1. Zr2Te3SeCl4 [Cm], +1.5% shear strain between [100] and [010]: r2SCAN0 computed smallest direct gap 2.417 eV, energy relative to the unstrained cell 0.555 meV/atom, shear stress 0.386 GPa
2. InGa2AlP4 [R3m]: M08-HX computed smallest direct gap 4.429 eV
3. MgSe [P42/mnm]: r2SCAN computed smallest direct gap 3.292 eV; vs observed: MgSe (zinc blende, F-43m): band gap 4.05 eV (300 K)
4. fergusonite lanthanum orthoniobate [C2/c, No. 15], +1.6% strain applied along the [001] axis: M11 computed smallest direct gap 11.24 eV; vs observed: LaNbO4 (C2/c): optical gap 4.35 eV (from a fit that allows for excitons, at an unstated temperature, by diffuse reflectance, on a powder)